CaCuAu4Ga2 (R-3m) by r²SCAN → formation energy per atom -0.3 eV/atom
TiRuAl (Cmcm) by r²SCAN → C44 116 GPa, C55 96.6 GPa, C66 114 GPa
CeOSe (P4/nmm) by HSE → calculated energy band gap 0.6 eV
SrCaAl4O8 (Imm2) by r2SCAN shifted to the HSE06 gap → static index of refraction (electronic only) 1.65, optical dielectric constant 2.73, index of refraction n for 589 nm light 1.67, double refraction at long wavelengths 0.013, birefringence (λ = 589 nm) 0.013, V-number 60
GdY2SbO7 (Cmcm) by r²SCAN → Gd 5d orbital occupancy per atom 1.1, band center ε_5d − E_VBM of occupied Gd states -2.25 eV, Gd 4f orbital occupancy per atom 7.1, band center ε_4f − E_VBM of occupied Gd states -2.54 eV, Y 4d orbital occupancy per atom 1.2, band center ε_4d − E_VBM of occupied Y states -2.46 eV
MgPd3Au3 (P63/m) by r²SCAN → avg. Bader charge (Mg) 1.62 e, avg. Bader charge (Pd) -0.30 e, avg. Bader charge (Au) -0.24 e
C6H18N2O6S2Zn (C2/c) by r2SCAN+rVV10 → N 2p orbital occupancy per atom 3.9, band center ε_2p − E_VBM of occupied N states -7.37 eV, H 1s orbital occupancy per atom 0.6, band center ε_1s − E_VBM of occupied H states -5.68 eV, Zn 3d orbital occupancy per atom 9.9, band center ε_3d − E_VBM of occupied Zn states -4.70 eV
FeNiIr4Ga2 (P4/mmm) by r²SCAN → D(EF) with spin-orbit interaction 0.60 per eV per atom
Cs2Ni2RhS4 (Fmmm) by r2SCAN+rVV10 → magnetization 0.054 T, spin polarization P at the Fermi energy -100 %
Fe2Pt2Cu3 (C2/m) by r²SCAN → formation energy per atom -0.1 eV/atom
FrKNaBi (P-3m1) by r2SCAN+rVV10 → closest Na–Bi contact distance 3.33 Å, closest K–Bi contact distance 3.70 Å, closest Fr–K contact distance 3.96 Å
TiNb2In (P4/mmm) by r²SCAN → titanium 3d density of states at the Fermi energy per eV per titanium atom 1.51, niobium 4d density of states at the Fermi energy per eV per niobium atom 1.09, indium 5s density of states at the Fermi energy per eV per indium atom 0.028, indium 5p density of states at the Fermi energy per eV per indium atom 0.28
ScHf3Pt12 (P4/mmm) by r²SCAN → ⟨V_Bader⟩(Sc) 9.2 Å³, ⟨V_Bader⟩(Hf) 11.3 Å³, ⟨V_Bader⟩(Pt) 17.7 Å³
vanadium(III) sulfide (V2S3) (P21/m) by r²SCAN → C46 14.9 GPa
CuCr2(P2O7)2 (P21/c) by r2SCAN+U → ⟨V_Bader⟩(Cu) 12.7 Å³, ⟨V_Bader⟩(Cr) 7.6 Å³, ⟨V_Bader⟩(P) 2.8 Å³, ⟨V_Bader⟩(O) 15.3 Å³
SrIrBN (P4/nmm) by r²SCAN → reflection dip wavelength λ_dip 660 nm, reflectance at the dip 50 %
WRh6Sb (P4/mmm) by r²SCAN → shear modulus 133 GPa, E-modulus 340 GPa, Poisson's coefficient ν 0.28, density 13.1 g/cm^3, inverse volume compressibility 254 GPa, AU 0.15
Ba2P2S6 (P21/c) by r2SCAN + spin-orbit coupling → r²SCAN bandgap including SOC 3.59 eV [experiment: band gap 4.3 eV (powder, 295 K, UV-vis diffuse reflectance)]
CoMoTeO6 (P21212) by r2SCAN+U+rVV10 → ⟨V_Bader⟩(Co) 9.5 Å³, ⟨V_Bader⟩(Mo) 10.0 Å³, ⟨V_Bader⟩(Te) 15.2 Å³, ⟨V_Bader⟩(O) 13.5 Å³
Y2ScRhPd2Sn3 (Amm2) by r²SCAN → main component Vzz of the EFG tensor at Y -0.84 ×10²¹ V/m², quadrupole asymmetry parameter for yttrium 0.44, main component Vzz of the EFG tensor at Sc 0.64 ×10²¹ V/m², quadrupole asymmetry parameter for scandium 0.37, absolute value of the nuclear quadrupole coupling constant of scandium 3.42 MHz, highest ν_NQR(Sc) 0.723 MHz
CrCoRh4Ga2 (P4/mmm) by r²SCAN → avg. Bader charge (Cr) 1.01 e, avg. Bader charge (Co) 0.43 e, avg. Bader charge (Rh) -0.65 e, avg. Bader charge (Ga) 0.58 e
C2H6AlBr3Te (Pbcm) by r2SCAN+rVV10 → band center ε_5s − E_VBM of occupied Te states -10.16 eV, Te 5p orbital occupancy per atom 3.6, band center ε_5p − E_VBM of occupied Te states -2.10 eV, Br 4p orbital occupancy per atom 5.4, band center ε_4p − E_VBM of occupied Br states -1.62 eV
C18H20O8P2Pb (C2) by r2SCAN+rVV10 → B/G ratio 2.11, speed of sound (longitudinal) 3.94 km/s, transverse acoustic velocity 2.12 km/s, average elastic wave velocity vm 2.37 km/s, Debye temp. 331 K, minimum phonon thermal conductivity 1.0 W/(m·K)
Ta2NbAu (Cmmm) by r²SCAN → absolute value of the nuclear quadrupole coupling constant of niobium 25.8 MHz, highest ν_NQR(Nb) 4.29 MHz